Calculations on ordered Ga0.5Al0.5N (space group Pmn21) with PBE yield a computed band gap of 2.9 eV.

With PBE, we obtain for the (110) surface of CrSi2 (space group I4/mmm) (8.6 Å film) (remark: doubtful) a computed band gap of 0.0 eV. Experimentally, bulk CrSi2 (P6222) has a band gap of 0.3 eV (approximate value).

Calculations on a sheet of AlCl3 (space group C2/m) (3 layers) with optB88-vdW yield a computed band gap of 5.1 eV.

Calculations on a sheet of α-GeSe (space group Pnma) (1 layer) with rev-vdW-DF2 yield a computed band gap of 1.1 eV. Experiment gives GeSe (Pnma) a band gap of 1.26 eV (nanostructure, 4 layers, diffuse reflectance).

Calculations on ordered In0.5Ga0.25Al0.25P(010) (space group Cm) (8.0 Å thick film) with PBE yield a computed band gap of 1.8 eV. In experiments on bulk In0.5Ga0.25Al0.25P (alloy, F-43m), the band gap is 2.25 eV (disordered alloy, at direct-indirect crossover composition).

Calculations on ordered Ta0.5Nb0.5N(010) (space group Imm2) (8.6 Å thick film) with PBEsol yield a computed band gap of 0.0 eV.

Calculations on the (001) surface of alpha-cristobalite SiO2 (space group P41212) (5.3 Å film) with HSE06@PBE yield a computed band gap of 5.3 eV. When bulk SiO2 (phase not stated) is measured, the band gap is 9.0 eV (indirect).

Calculations on ordered SrTe0.25Se0.75 (space group Pm-3m) with rSCAN yield a computed band gap of 2.4 eV.

Calculations on ordered SrZr0.5Ti0.5O3(100) (space group I4/m) (11.4 Å thick film) with HSE06 yield a computed band gap of 4.5 eV.

Calculations on the (11-20) surface of TlAlPAs (space group P3m1) (4.1 Å film) with PBE0@PBE yield a computed band gap of 3.1 eV.

With LDA, we obtain for a sheet of SnPtS4 (space group P2/m) (2 layers) a computed band gap of 1.1 eV.

Calculations on WZ aluminum arsenide(10-10) (10.4 Å thick film) with HSE03 yield a computed band gap of 2.0 eV. As measured, bulk AlAs (F-43m) has a band gap of 2.2 eV (0 K).

Calculations on ordered Al0.5In1.5O3 (space group R3) with PBE+D3(BJ) yield a computed band gap of 1.6 eV.

With PBE, we obtain for alpha-zinc diphosphide(001) (space group P43212) (9.2 Å thick film) a computed band gap of 1.4 eV. Experiment gives bulk ZnP2 (P41212) a band gap of 2.22 eV (4.2 K, indirect absorption edge).

With PBE, we obtain for the (100) surface of rutile TiO2 (space group P42/mnm) (6.9 Å film) a computed band gap of 2.0 eV. Experimentally, bulk TiO2 (rutile, P42/mnm) has a band gap of 3.0 eV (direct).

Calculations on cubic rubidium hexafluorogermanate (space group Fm-3m) with PBE+D3(BJ) yield a computed band gap of 6.0 eV.